YAgCr$_2$O$_8$ (I$\bar{4}$) by r2SCAN meta-GGA → ω$_{max}$(Γ) without LO-TO splitting 907 cm-1, strength of the most intense infrared absorption line normalised to the summed strength of all lines 50 %, maximum IR mode intensity 4781 km/mol per formula unit, total integrated infrared absorption intensity per unit volume 66.90 km/mol per Å³, frequency of the most intense IR-active mode 858 cm-1
beta-CoAl by r2SCAN meta-GGA → ω$_{max}$(Γ) without LO-TO splitting 344 cm-1, minimum optical vibrational frequency 344 cm-1, root-mean-square vibrational frequency 243.4 cm-1
NaLa$_5$Te$_8$ (I$\bar{4}$) by r2SCAN meta-GGA → ω$_{max}$(Γ) without LO-TO splitting 134 cm-1, wavenumber of the most intense Raman band in the 120–400 cm⁻¹ region 124 cm-1, scattering efficiency S of the strongest band at Raman shifts from 120 to 400 cm⁻¹ 158.2 10⁻⁹ per cm and steradian, area of the most intense Raman band in the 120–400 cm⁻¹ range as a percentage of the full-spectrum area 2 %, Raman efficiency summed over all non-longitudinal modes between 120 and 400 cm⁻¹ 738.4 10⁻⁹ per cm and steradian
ThTi$_2$O$_6$ (C2/c) by r2SCAN meta-GGA → ω$_{max}$(Γ) without LO-TO splitting 734 cm-1, volume-normalised total infrared band strength in the range 770–1250 cm⁻¹ 0.00 km/mol per Å³; vs experimental value: ThTi2O6 (brannerite (monoclinic), C2/m): highest zone-centre phonon = 765 cm⁻¹ (ceramic, Raman spectroscopy)
Sc$_2$Au$_3$Ga$_5$ (Cmc2$_1$) by r2SCAN meta-GGA → ω$_{max}$(Γ) without LO-TO splitting 228 cm-1, minimum optical vibrational frequency 36 cm-1, frequency ω for in-phase motion of scandium and its periodic copies 165 cm-1
Ba$_2$Te$_3$ (P$\bar{1}$) by r2SCAN meta-GGA → ω$_{max}$(Γ) without LO-TO splitting 113 cm-1, scattering efficiency S of the strongest band at Raman shifts from 120 to 400 cm⁻¹ 0.0 10⁻⁹ per cm and steradian, Raman efficiency summed over all non-longitudinal modes between 120 and 400 cm⁻¹ 0.0 10⁻⁹ per cm and steradian
zinc-blende BN by r2SCAN meta-GGA → ω$_{max}$(Γ) without LO-TO splitting 1044 cm-1, wavenumber of the most intense Raman band in the 700–1400 cm⁻¹ region 1044 cm-1, scattering efficiency S of the strongest band at Raman shifts from 700 to 1400 cm⁻¹ 72.0 10⁻⁹ per cm and steradian, area of the most intense Raman band in the 700–1400 cm⁻¹ range as a percentage of the full-spectrum area 100 %, Raman efficiency summed over all non-longitudinal modes between 700 and 1400 cm⁻¹ 72.0 10⁻⁹ per cm and steradian; vs experimental value: highest zone-centre phonon = 1055 cm⁻¹ (zinc blende, UV Raman)
BaCu4TiO(PO4)4 (P4212) by r2SCAN+U → ω$_{max}$(Γ) without LO-TO splitting 1161 cm-1, strength of the most intense infrared absorption line normalised to the summed strength of all lines 36 %, maximum IR mode intensity 7649 km/mol per formula unit, total integrated infrared absorption intensity per unit volume 63.90 km/mol per Å³, frequency of the most intense IR-active mode 1027 cm-1
YNi$_4$Ge$_2$ (P4$_2$/mnm) by r2SCAN meta-GGA → ω$_{max}$(Γ) without LO-TO splitting 277 cm-1, minimum optical vibrational frequency 83 cm-1, frequency ω for in-phase motion of yttrium and its periodic copies 156.3 cm-1
BaPdAs$_2$ (Cmcm) by r2SCAN meta-GGA → ω$_{max}$(Γ) without LO-TO splitting 192 cm-1, minimum optical vibrational frequency 37 cm-1, frequency ω for in-phase motion of barium and its periodic copies 91.3 cm-1
Ca2Cu17 (R-3m) by r2SCAN meta-GGA → ω$_{max}$(Γ) without LO-TO splitting 287 cm-1, minimum optical vibrational frequency 69 cm-1, frequency ω for in-phase motion of calcium and its periodic copies 174.6 cm-1
HoOF (R$\bar{3}$m) by r2SCAN meta-GGA → ω$_{max}$(Γ) without LO-TO splitting 493 cm-1, wavenumber of the most intense Raman band in the 120–400 cm⁻¹ region 186 cm-1, scattering efficiency S of the strongest band at Raman shifts from 120 to 400 cm⁻¹ 23.5 10⁻⁹ per cm and steradian, area of the most intense Raman band in the 120–400 cm⁻¹ range as a percentage of the full-spectrum area 13 %, Raman efficiency summed over all non-longitudinal modes between 120 and 400 cm⁻¹ 37.5 10⁻⁹ per cm and steradian